[rev-vdW-DF2] hexagonal ordered W₀.₂₅Mo₀.₇₅Te₂ (space group P-6m2, hexagonal), antimony dopant on a tellurium site (site 2 of 4), x_Sb = 12.5%: a-axis lattice constant = 3.511 angstrom, c = 28.05 angstrom, average nearest-neighbor distance at the 3-coordinate dopant site = 2.797 angstrom, ΔV_atom/V_atom = -1.699 %
[rev-vdW-DF2] orthorhombic MoS₄Se₄W₃ (space group Pmm2, orthorhombic), tellurium dopant on a selenium site (site 1 of 2), 1 in every 8 substituted: a-axis lattice constant = 3.246 angstrom, unit-cell parameter b = 12.84 angstrom, c = 5.623 angstrom, average nearest-neighbor distance at the 3-coordinate dopant site = 2.710 angstrom, ΔV_atom/V_atom = 1.670 %
[GGA-PBEsol] Cu2ZnO4 (space group Fddd), Ga substituting for Zn, 1 in 4: a-axis lattice constant = 7.661 angstrom, unit-cell parameter b = 7.685 angstrom, c = 10.34 angstrom, average nearest-neighbor distance at the 4-coordinate dopant site = 1.872 angstrom, ΔV_atom/V_atom = -0.214 %
[GGA-PBEsol] AlGaAs2 (space group Cm), Ge substituting for Ga (site 1 of 3), 16.7% Ge: a-axis lattice constant = 14.90 angstrom, unit-cell parameter b = 4.048 angstrom, c = 9.560 angstrom, average nearest-neighbor distance at the 4-coordinate dopant site = 2.510 angstrom, ΔV_atom/V_atom = 0.622 %
[PBE+D3(BJ)] orthorhombic RhTaTe₄ (space group Pmn2₁, orthorhombic): a-axis lattice constant = 3.741 angstrom, unit-cell parameter b = 12.55 angstrom, c = 12.84 angstrom, mass density = 8.753 g/cm³, average nearest-neighbor distance = 2.692 angstrom, mean interlayer spacing ⟨d⟩ = 6.419 angstrom [observed: a = 3.757, b = 12.548, c = 13.166 Å (powder XRD, on the paper's own axes)]
[GGA-PBEsol] Fe2Co3Cu3 (space group P4mm): a-axis lattice constant = 3.554 angstrom, c = 6.953 angstrom
[GGA-PBEsol] monoclinic GaO₃Sc (space group C2/m, monoclinic), nitrogen dopant on an oxygen site (next to 1 Ga and 2 Sc), x_N = 8.33%: a-axis lattice constant = 12.76 angstrom, unit-cell parameter b = 3.175 angstrom, c = 5.987 angstrom, average nearest-neighbor distance at the 3-coordinate dopant site = 2.030 angstrom, ΔV_atom/V_atom = 1.011 %
[GGA-PBEsol] SrPb3S2Se2 (space group R-3m), Ba substituting for Sr, 1 in 4: a-axis lattice constant = 4.285 angstrom, c = 41.94 angstrom, average nearest-neighbor distance at the 6-coordinate dopant site = 3.164 angstrom, ΔV_atom/V_atom = 1.157 %
[GGA-PBE] tetragonal ordered Sc₀.₅Ga₀.₅N (space group P4/mmm, tetragonal): a-axis lattice constant = 3.115 angstrom, c = 4.439 angstrom, mass density = 5.499 g/cm³, average nearest-neighbor distance = 2.203 angstrom, Ga–neighbour distance averaged over the 6 closest atoms = 2.208 angstrom
[GGA-PBEsol] γ-Bi₂Pt, indium dopant on a bismuth site (site 2 of 3), 1 in every 18 substituted: a-axis lattice constant = 6.594 angstrom, c = 6.061 angstrom, average nearest-neighbor distance at the 3-coordinate dopant site = 2.766 angstrom, ΔV_atom/V_atom = -0.498 %
[GGA-PBEsol] trigonal HfMoN₂ (space group P3m1, trigonal): a-axis lattice constant = 2.975 angstrom, c = 5.500 angstrom
[GGA-PBEsol] orthorhombic HfO₄Sn (space group Pmmm, orthorhombic): a-axis lattice constant = 3.200 angstrom, unit-cell parameter b = 6.784 angstrom, c = 6.795 angstrom, mass density = 8.132 g/cm³, average nearest-neighbor distance = 2.073 angstrom, Sn–neighbour distance averaged over the 6 closest atoms = 2.075 angstrom
[GGA-PBEsol] orthorhombic O₆Si₂Ti (space group C222, orthorhombic): a-axis lattice constant = 5.175 angstrom, unit-cell parameter b = 9.455 angstrom, c = 5.842 angstrom
[GGA-PBEsol] trigonal ordered Cd₀.₂₅Zn₀.₇₅O (space group P3m1, trigonal): a-axis lattice constant = 3.291 angstrom, c = 10.88 angstrom
[GGA-PBE] Mg3ZnO4 (space group C2/m), Cu substituting for Zn, 1 in 4: a-axis lattice constant = 10.03 angstrom, unit-cell parameter b = 3.033 angstrom, c = 5.204 angstrom, average nearest-neighbor distance at the 6-coordinate dopant site = 2.165 angstrom, ΔV_atom/V_atom = -0.103 %
[GGA-PBE] tetragonal Al₃Ni₅Zn₂ (space group P4/mmm, tetragonal): a-axis lattice constant = 2.864 angstrom, c = 14.77 angstrom
[GGA-PBE] Ag2O3 (space group Fdd2): a-axis lattice constant = 10.58 angstrom, unit-cell parameter b = 12.95 angstrom, c = 3.868 angstrom [observed: a = 10.49, b = 12.869, c = 3.664 Å (diffraction, on the paper's own axes)]
[r²SCAN] GaAlB4N6 (space group Cm), Sn substituting for Al, 1 in 6: a-axis lattice constant = 10.33 angstrom, unit-cell parameter b = 2.744 angstrom, c = 6.751 angstrom, average nearest-neighbor distance at the 4-coordinate dopant site = 2.008 angstrom, ΔV_atom/V_atom = 1.867 %
[LDA] orthorhombic In₄Se₃ (space group Pnnm, orthorhombic): a-axis lattice constant = 12.12 angstrom, unit-cell parameter b = 14.70 angstrom, c = 4.093 angstrom, mass density = 6.343 g/cm³, average nearest-neighbor distance = 2.692 angstrom, Se–neighbour distance averaged over the 3 closest atoms = 2.711 angstrom [observed: a = 15.297, b = 12.308, c = 4.081 Å (orthorhombic layered, X-ray diffraction, on the paper's own axes)]
[GGA-PBE] Fe (space group Fmmm), Ru substituting for Fe, under -1.2% of biaxial strain in the (110) plane, 1 in 32: a-axis lattice constant = 3.380 angstrom, unit-cell parameter b = 3.499 angstrom, c = 3.636 angstrom, average nearest-neighbor distance at the 12-coordinate dopant site = 2.514 angstrom, ΔV_atom/V_atom = 1.072 %
[r²SCAN] cubic InLi (space group Pm-3m, cubic): a-axis lattice constant = 3.357 angstrom, mass density = 5.343 g/cm³, average nearest-neighbor distance = 2.907 angstrom, shortest interatomic distance = 2.907 angstrom [observed: InLi (Fd-3m): density = 5.158 g/cm³ (single crystal, 293 K)]
[GGA-PBEsol] trigonal SeSn₃Te₂ (space group P-3m1, trigonal), bromine dopant on a selenium site, 1 in every 4 substituted: a-axis lattice constant = 4.408 angstrom, c = 10.67 angstrom, average nearest-neighbor distance at the 6-coordinate dopant site = 3.129 angstrom, ΔV_atom/V_atom = 2.067 %
[GGA-PBE] trigonal MoN₂Ta (space group P-3m1, trigonal), tin dopant on a molybdenum site (site 1 of 2), 1 in every 8 substituted: a-axis lattice constant = 5.817 angstrom, c = 5.844 angstrom, average nearest-neighbor distance at the 6-coordinate dopant site = 2.382 angstrom, ΔV_atom/V_atom = 2.353 %
[GGA-PBE] orthorhombic ordered Ag₂S₀.₅Se₀.₅ (space group Amm2, orthorhombic), bismuth dopant on a sulfur site, 1 in every 4 substituted: a-axis lattice constant = 8.020 angstrom, unit-cell parameter b = 4.492 angstrom, c = 8.046 angstrom, average nearest-neighbor distance at the 5-coordinate dopant site = 2.929 angstrom, ΔV_atom/V_atom = 2.108 %
[GGA-PBEsol] Ga2Al3As3Sb2 (space group Cm): a-axis lattice constant = 7.192 angstrom, unit-cell parameter b = 4.152 angstrom, c = 17.14 angstrom
[r²SCAN] orthorhombic ordered GaP₀.₅As₀.₅ (space group Pmn2₁, orthorhombic), silicon dopant on a phosphorus site, 1 in every 8 substituted: a-axis lattice constant = 3.936 angstrom, unit-cell parameter b = 7.872 angstrom, c = 5.565 angstrom, average nearest-neighbor distance at the 4-coordinate dopant site = 2.376 angstrom, ΔV_atom/V_atom = 0.494 %
[GGA-PBEsol] hexagonal ordered Si₀.₅Ge₀.₅ (space group P6₃mc, hexagonal): a-axis lattice constant = 3.920 angstrom, c = 12.88 angstrom
[PBE+D3(BJ)] trigonal MoSTe (space group P-3m1, trigonal), -0.8% biaxial strain in the (0001) plane, indexed on the ordered cell: a-axis lattice constant = 3.292 angstrom, c = 12.95 angstrom
[PBE+D3(BJ)] InSbSTe2 (space group R3m), P substituting for Te (6-fold site), 1 in 14: a-axis lattice constant = 4.196 angstrom, c = 27.11 angstrom, average nearest-neighbor distance at the 6-coordinate dopant site = 2.833 angstrom, ΔV_atom/V_atom = -1.810 %
[PBE+D3(BJ)] orthorhombic LaTe₆Y (space group Amm2, orthorhombic): a-axis lattice constant = 4.319 angstrom, unit-cell parameter b = 4.317 angstrom, c = 25.64 angstrom, mass density = 6.900 g/cm³, average nearest-neighbor distance = 3.122 angstrom, mean interlayer spacing ⟨d⟩ = 12.82 angstrom
[rVV10] Bi4S3Se3 (space group Pm), In substituting for Bi (site 7 of 8), 1 in 16: a-axis lattice constant = 11.38 angstrom, unit-cell parameter b = 4.133 angstrom, c = 11.85 angstrom, average nearest-neighbor distance at the 7-coordinate dopant site = 3.107 angstrom, ΔV_atom/V_atom = 0.328 %
[GGA-PBEsol] cubic B₁₂Y (space group Fm-3m, cubic): a-axis lattice constant = 7.457 angstrom, mass density = 3.502 g/cm³, average nearest-neighbor distance = 1.794 angstrom, shortest interatomic distance = 1.712 angstrom [observed: a = 7.468 Å (cubic), density = 3.444 g/cm³ (UB12 type, powder, X-ray density)]